DFT results

* SrAg2Se2 (space group P-3m1): HSE12s theoretical minimum direct band gap 1.607 eV
* wurtzite beryllium sulphide (space group P6₃mc): DD-RSH-CAM theoretical minimum direct band gap 6.747 eV
* Hg₂ZnSe₃ (space group P3m1), at p = 2 GPa: hybrid DFT (HSE06) theoretical minimum direct band gap 0.442 eV
* orthorhombic tridymite (SiO2) (space group C2221), +0.8% uniaxial strain along [100]: SCAN+rVV10 theoretical minimum direct band gap 6.206 eV; vs observed: unstrained SiO2 (P42/mnm): optical gap = 8.75 eV (single crystal, 290 K, optical absorption threshold)
* ZnMoN₂ (space group P6₃/mmc): hybrid DFT (HSE06) theoretical minimum direct band gap 2.364 eV
* Fr₂TlInCl₆ (space group Fm-3m): DFT (r2SCAN) theoretical minimum direct band gap 3.604 eV
* BaSn₂O₃ (space group Imma): HLE16 theoretical minimum direct band gap 1.899 eV
* β-gallia, under biaxial strain of -4.5% in the (001) plane: HSEsol theoretical minimum direct band gap 4.408 eV; vs observed: unstrained Ga2O3 (β, C2/m): smallest direct gap = 4.9 eV (ARPES)
* MgAg₂SnS₄ (space group P-42m), under biaxial strain of -1% in the (001) plane: SOGGA theoretical minimum direct band gap 0.460 eV
* SrCa₂O₃ (space group P-3m1): DSH theoretical minimum direct band gap 6.999 eV
* Mo2SSe2Te (space group R3m): HSE06+D3(BJ) theoretical minimum direct band gap 1.029 eV
* InGaAl₂N₄ (space group R-3m), at p = 20 GPa: hybrid DFT (HSE06) theoretical minimum direct band gap 4.435 eV